With PET-MAD-S 1.6 (machine-learned potential), we obtain for ordered Mo₀.₅W₁.₅Nb (space group P4/mmm) a cell volume per atom of 16.6 Å^3/atom.
With rev-vdW-DF2, we obtain for the indium cadmium bismuth bromide InCdBiBr₆ (space group P312) a cell volume per atom of 36.0 Å^3/atom.
With rev-vdW-DF2, we obtain for Sr2Ca2Bi2S (space group I4/mmm) a cell volume per atom of 34.0 Å^3/atom.
With PBEsol, we obtain for the gallium aluminum nitride GaAl₂N₃ (space group Immm) (-1.6% [010] uniaxial strain) a cell volume per atom of 8.6 Å^3/atom.
With r2SCAN+rVV10, we obtain for Ag3Cu (space group I4/mmm) a cell volume per atom of 15.6 Å^3/atom.
With HISS+SOC, we obtain for the rubidium gold hafnium sulfide Rb₂Au₂HfS₄ (space group C222) a cell volume per atom of 26.9 Å^3/atom.
With r2SCAN, we obtain for MgLaPd₂ intermetallic (space group P4/mmm) a cell volume per atom of 20.2 Å^3/atom.
Calculations on CaScCu2Ga2 (space group P-3m1) with LAK yield a cell volume per atom of 19.2 Å^3/atom.
Calculations on TaNb2Au6Ga3 (space group Cmmm) with r2SCAN yield a cell volume per atom of 17.1 Å^3/atom.
With LDA, we obtain for ordered Mg₀.₅Cd₀.₅Cu (space group Fm3̄m) a cell volume per atom of 14.5 Å^3/atom.
With PET-MAD-S 1.6 (machine-learned potential), we obtain for SrCaS2 (space group P4/mmm) (+3% biaxial strain in the (001) plane) a cell volume per atom of 26.8 Å^3/atom.
With r2SCAN, we obtain for IrSiTe (space group P2₁/c) a cell volume per atom of 19.4 Å^3/atom.
Calculations on ScAgSn intermetallic (space group F4̄3m) with rev-vdW-DF2 yield a cell volume per atom of 22.6 Å^3/atom. In the lab, ScAgSn (P-62m) shows a volume of 20.94 Å³/atom (293 K, diffraction).
With HSE06, we obtain for Al3NAs2 (space group Imm2) a cell volume per atom of 17.7 Å^3/atom.
With PET-MAD-S 1.6 (machine-learned potential), we obtain for the barium cadmium silver germanide Ba₂Cd₃AgGe₄ (space group C222) a cell volume per atom of 24.4 Å^3/atom.
With PBEsol, we obtain for BaMg2P2 (space group P-3m1) a cell volume per atom of 24.6 Å^3/atom.
With r2SCAN, we obtain for RuAl₃ intermetallic (space group Cmcm) a cell volume per atom of 15.0 Å^3/atom.
Calculations on Sr2MgAlIn2 (space group Cm) (+2.25% uniaxial strain along [010]) with PET-OMAD-S (machine-learned potential) yield a cell volume per atom of 28.2 Å^3/atom.
With LDA, we obtain for LiBa2AgBi2 (space group P-6m2) a cell volume per atom of 30.9 Å^3/atom.
With SevenNet-l3i5 (machine-learned potential), we obtain for ScTiZr₆Cu₄ intermetallic (space group I4mm) a cell volume per atom of 19.0 Å^3/atom.
With HSE06, we obtain for the titanium vanadium oxide TiV₃O₆ (space group R3) a cell volume per atom of 10.2 Å^3/atom.
Calculations on Al₂SeSTe (space group Cc) with r2SCAN yield a cell volume per atom of 27.3 Å^3/atom.
With PBEsol, we obtain for ordered ZnS₀.₂Se₀.₈ (space group R3m) a cell volume per atom of 21.7 Å^3/atom.
Calculations on SrAl2HfO6 (space group R3) with mBEEF yield a cell volume per atom of 10.6 Å^3/atom.